Simulation summary

r2SCAN+rVV10 run on Pb2Si4CGe5 [P3m1] finished: theoretical electronic band gap = 0.00 eV
GLLB-SC run on MoHfNa₂O₆ [R3], +1.5% strain applied along the [11̄00] axis finished: theoretical electronic band gap = 3.36 eV
PBEsol run on TiSnPb₂O₆ [P2₁/c] finished: theoretical electronic band gap = 1.53 eV
GW (G0W0@PBE) run on AlSc₂N₃ [P3̄m1] finished: theoretical electronic band gap = 1.37 eV
HSE06@PBE run on beta-Ge3N4 [P63/m], started as P63 finished: theoretical electronic band gap = 3.31 eV
HSE06@PBE run on CdAu₄K₂S₄ [Ibam] finished: theoretical electronic band gap = 2.87 eV [experiment: CdAu4K2S4 (orthorhombic): band gap 2.79 eV]
LDA run on ordered Al₁.₅Ga₀.₅O₃ [Cm] finished: theoretical electronic band gap = 3.85 eV [experiment: Al1.5Ga0.5O3 (alloy, R-3c): band gap 7.88 eV (film, XPS energy-loss onset)]
WC run on Zr₂SrBaO₆ [Fm3̄m], in the unit cell of BaSrTi₂O₆ finished: theoretical electronic band gap = 3.38 eV
HSE06@PBE run on ordered Si₀.₅Ge₀.₅ [Imm2], (100) in-plane biaxial strain of -2.25% finished: theoretical electronic band gap = 0.69 eV [experiment: Si0.5Ge0.5 (alloy, amorphous): optical gap 1.45 eV (film, hydrogenated a-Si,Ge:H, about 50 at.% Ge, glow discharge, Tauc plot)]
LDA run on Sn₂CdTlBa₄ [R3̄m] finished: theoretical electronic band gap = 0.00 eV
PBEsol0 run on ordered Cd₀.₅Hg₀.₅Se [P4̄m2], (001) in-plane biaxial strain of -1% finished: theoretical electronic band gap = 0.88 eV
LDA run on beta-Sn₃N₄, -4.5% strain applied along the [0001] axis (remark: doubtful: the gap is so narrow that the bands may be crossed or inverted) finished: theoretical electronic band gap = 0.08 eV [experiment: unstrained Sn3N4 (γ, spinel, Fd-3m): band gap 1.55 eV]